Calculated properties

Q: What does r2SCAN+U give for monoclinic potassium iron iridium oxide KFeIr2O8 in P2/c, monoclinic?
A: The largest atomic moment is 3.89 μB, the magnetisation is 0.00 T and the lead of parallel spins over the best other order is -31 meV per magnetic atom.

Q: What does HSEsol give for monoclinic Ag1 Sb1 Se4 Sn2 in C2/m, monoclinic?
A: The formation energy is -0.3 eV per atom.

Q: What does r2SCAN+rVV10 give for AgCuSe in P212121?
A: The bulk modulus is 55 GPa.

Experiment gives Mn2Sb2O7 (P3121) a volume of 11.80 Å³/atom (diffraction).
Q: What does r²SCAN give for pyrochlore manganese pyroantimonate?
A: The volume is 12 Å³ per atom.

Task: estimate the G0W0 with spin-orbit coupling result for hexagonal tripotassium bismuthide in P6_3/mmc, hexagonal.
Answer: calculated band gap 0.4 eV

Q: What does HSE give for Na2FeTiO4 in P2/m?
A: The calculated least direct gap is 0.88 eV.

Task: estimate the r2SCAN+rVV10 result for rhombohedral zinc carbodiimide in R-3m, rhombohedral.
Answer: bulk modulus 129 GPa

Q: What does r2SCAN+rVV10 give for InIBr in C2/c?
A: The density is 4.64 g/cm³, the energy above competing phases is 39 meV/atom and the cohesive energy is 2.58 eV/atom.